DFT results

WNbSe2Te2 (space group P3m1, trigonal) ((0001) biaxial strain, ε = -0.8%) was studied in DFT (LDA) (remark: doubtful), where its density of states N(E) averaged over approximately E_F ± 0.4 eV equals 0.495 states/eV per atom.
Within SevenNet-l3i5 (machine-learned potential), TaNb3Co8 (space group R3m) (remark: without LO-TO splitting) is found to have a highest-frequency Γ mode without LO–TO splitting of 330 cm-1.
Within revPBE, 3C-SiC (space group F-43m) is found to have a harmonic mean of the directional hole effective masses of 0.481 mₑ. When it is measured, the hole mass is 0.45 m_e (3C).
Gd2CuO4 (space group I4/mmm, tetragonal) was studied in MACE-MPA-0 (machine-learned potential), where its cell volume per atom equals 13.0 Å³ per atom. Experimentally, it has a volume of 12.85 Å³/atom (diffraction).